We ran OFR2 on orthorhombic Ge6 Nb2 Ta1 (space group C222) and found that its volume is 15.9 Å³/atom. When orthorhombic Ge2 La1 Pt1 (space group Cmcm) is calculated with r2SCAN meta-GGA, the volume is 21.2 Å³/atom. When orthorhombic Al2 Ti1 (space group Pmmn) is calculated with PET-OMat-S (machine-learned potential), the volume is 16.5 Å³/atom. In the lab, Al2 Ti1 (Cmmm) shows a volume of 16.09 Å³/atom (diffraction). When monoclinic Ca1 Rb2 Se4 Zn2 (space group C2/m) is calculated with HSE06 hybrid DFT, the volume is 28.6 Å³/atom. We ran DFT (PBEsol) on monoclinic Ag4 S1 Se1 Si2 Te4 (space group Cm) and found that its volume is 26.6 Å³/atom. We ran SevenNet-0 (machine-learned potential) on lautite (CuAsS) (space group Pnma) and found that its volume is 19.8 Å³/atom. In the lab, it shows a volume of 19.37 Å³/atom (diffraction). When tetragonal Ag1 Y5 (space group P4/mmm) is calculated with HSE06 hybrid DFT, the volume is 30.9 Å³/atom. When orthorhombic Co2 Mo1 (space group Cmcm) is calculated with SevenNet-l3i5 (machine-learned potential), the volume is 12.2 Å³/atom. We ran MACE-MPA-0 (machine-learned potential) on rhombohedral C2 Hf1 N2 Ti3 (space group R3m) and found that its volume is 10.5 Å³/atom. When tetragonal As2 Bi1 Ga4 P1 (space group P4̄2m) is calculated with r2SCAN meta-GGA, the volume is 24.1 Å³/atom. We ran DFT (PBEsol) on orthorhombic Ag3 Au1 Cr2 Pd2 (space group Fmmm) and found that its volume is 15.6 Å³/atom. When tetragonal Cd4 La1 Sr3 (space group P4/mmm) is calculated with DFT (PBEsol), the volume is 30.7 Å³/atom. When orthorhombic Ge1 Rh2 (space group Pnma) is calculated with PET-OMat-S (machine-learned potential), the volume is 14.3 Å³/atom. In experiments on it, the volume is 13.73 Å³/atom (diffraction). When tetragonal Al8 Fe6 Ir1 Pt1 (space group I4/mmm) is calculated with DFT (PBEsol), the volume is 12.1 Å³/atom. We ran PET-OMat-S (machine-learned potential) on rhombohedral Co1 Mo2 V3 (space group R3̄m) and found that its volume is 13.7 Å³/atom. We ran r2SCAN meta-GGA on trigonal Al2 Ga1 In3 Sb6 (space group P31m) and found that its volume is 32.2 Å³/atom.